Calculated properties

With GGA-PBE, we obtain for Sc2CoZn4Pb4 (space group Pmm2) (on the lattice of Y2CoZn4Pb4) an electronic density of states near the Fermi level (within about 0.4 eV) of 0.560 states/eV per atom.

With rev-vdW-DF2, we obtain for ScGe2SbTe5 (space group P3m1, No. 156) (+1.2% isotropic strain within the (0001) plane) a calculated E_g (direct) of 0.406 eV.

With LDA (VWN), we obtain for NiCoB2 (space group P21/m, No. 11) (under uniaxial strain of -1% in the [100] direction) an electronic density of states near the Fermi level (within about 0.2 eV) of 0.485 states/eV per atom.

With MACE-MPA-0 (machine-learned potential), we obtain for HfZr2S6 (space group P-3m1, No. 164) (remark: without LO-TO splitting) a highest-frequency Γ mode without LO–TO splitting of 328 cm^-1.

Calculations on Mg2SiO4 (space group P-3m1, No. 164) (at p = 7.5 GPa) with SCAN yield a calculated VBM–CBM gap of 6.0 eV. Experimentally, Mg2SiO4 (forsterite, Pnma) at ambient pressure has a band gap of 8.8 eV (298 K, approximate value).

With GGA-PBEsol, we obtain for AgGaO2 (space group P63/mmc) (on the lattice of AgAlO2) (remark: without LO-TO splitting) a highest-frequency Γ mode without LO–TO splitting of 760 cm^-1. Experiment gives unstrained AgGaO2 (3-layer polytype, R-3m) a highest zone-centre phonon of 674 cm⁻¹ (powder, Raman).

With PET-OMat-S (machine-learned potential), we obtain for beta′-AgZn (space group Pm-3m) (+2% uniaxial strain along [111]) a volume per atom of 16 Å3/atom. Experimentally, unstrained AgZn (Pm-3m) has a volume of 15.72 Å³/atom (diffraction).

Calculations on Al3PAs2 (space group Imm2, No. 44) with GFN1-xTB (tight binding) yield an isotropic shear modulus μ (Hill approximation) of 31.74 GPa, a Young's modulus (Voigt–Reuss–Hill average) of 82.46 GPa, a polycrystalline Poisson's ratio ν (Hill average) of 0.299, an empirically estimated Vickers hardness of 4.793 GPa, a longitudinal wave velocity of the polycrystalline aggregate of 5.732 km/s and a transverse acoustic velocity v_T in polycrystalline form of 3.069 km/s.